DFT-PBE gives orthorhombic ScNiP [Pnma] a cell volume per atom of 14.0 Å³ per atom. DFT-PBE gives ilmenite-type NiMnO3 a cell volume per atom of 9.4 Å³ per atom. an optimally tuned hybrid with spin-orbit coupling gives triclinic BaS2O7 [P1] a calculated bandgap of 10.07 eV. DFT-r2SCAN predicts that tetragonal CuNiF4 [I4_1md] has a maximum altermagnetic spin splitting of 0.12 eV, an average AM spin splitting of 0.023 eV and an E(lowest non-altermagnetic order) − E(lowest altermagnetic order) of 11.3 meV per magnetic atom. r²SCAN+D3 predicts that orthorhombic BiAuSeCl2 [Cmcm] has a net magnetization of 0.00 μB per atom. DFT-PBE gives hexagonal TaMo2N3 [P-6m2] a calculated bandgap of 0.00 eV. an optimally tuned hybrid (PBE-based, with a spin-orbit correction) predicts that orthorhombic Li4PbO4 [Cmcm] has an offset of the lowest direct gap above the band gap, calculated with the optimally tuned hybrid of 0.00 eV. DFT-HSE06 gives IrTeCl [P63/mmc] a calculated smallest direct gap of 2.49 eV. r²SCAN+rVV10 predicts that orthorhombic K3MnFeS4 [P2_12_12_1] has a cell volume per atom of 24.9 Å³ per atom. DFT-PBE gives tetragonal VSi2O6 [P4_2/mnm] a crystal density of 4.32 g/cm3, a ΔE vs. competing phases of 177 meV atom⁻¹ and a cohesive energy per atom of 6.16 eV atom⁻¹. DFT-PBE predicts that orthorhombic MoCr2C2 [Pnma] has a net magnetization of 0.00 μB per atom. DFT-r2SCAN gives tetragonal MgB2 [I4_1/amd] an enthalpy of formation of -0.04 eV atom⁻¹. Measurements on MgB2 (P6/mmm) find a formation enthalpy of -0.192 eV/atom (298 K). r²SCAN+rVV10 gives Rb2AsTe3 [P2] an enthalpy of formation of -0.66 eV atom⁻¹. r²SCAN+U fit to orders, Monte Carlo gives Ca2MnFeO5 [Pnma] (transition: Néel) a Néel temperature from energy mapping of 306 K. Experiment gives it a Néel temperature of 407 K (brownmillerite, approximate, Gy-type order). DFT-r2SCAN gives tetragonal Co2NiBe5 [P4/mmm] a cell volume per atom of 8.4 Å³ per atom. DFT-HSE06 predicts that trigonal Gd2CF2 [P-3m1] has a calculated bandgap of 1.87 eV. DFT-r2SCAN predicts that monoclinic Na7Bi3O10 [C2] has an enthalpy of formation of -1.51 eV atom⁻¹. r²SCAN+rVV10 gives Eu2NiO4 [I4/mmm] a crystal density of 8.34 g/cm3, a ΔE vs. competing phases of -6 meV atom⁻¹, a cohesive energy per atom of 5.66 eV atom⁻¹ and a density of states at the Fermi level of 1.03 per eV per atom. DFT-r2SCAN predicts that Na3Mn(CO3)As [P21] has a maximum on-site magnetic moment of 3.97 μB, a μ0M of 0.00 T and an energetic preference for ferromagnetism over the lowest-lying alternative ordering of -460 meV per magnetic atom. DFT-HSE06 predicts that tetragonal NaScF4 [I4_1/a] has a calculated bandgap of 8.66 eV. r²SCAN+rVV10 gives monoclinic Rb3GdBr6 [C2] a cell volume per atom of 43.1 Å³ per atom. r²SCAN+U gives Na2Mn5Ge2O10 [C2] an enthalpy of formation of -1.93 eV atom⁻¹. DFT-HSE06 gives hexagonal MgTe [P6_3/mmc] a calculated smallest direct gap of 2.17 eV, a crystal density of 4.83 g/cm3 and a ΔE vs. competing phases of 58 meV atom⁻¹. In experiments on MgTe (F-43m), the band gap is 3.6 eV. In experiments on MgTe (wurtzite, P63mc), the density is 3.86 g/cm³ (calculated density). DFT-HSE06 predicts that trigonal NaRuIrO6 [P312] has a maximum on-site magnetic moment of 1.47 μB and a μ0M of 0.00 T.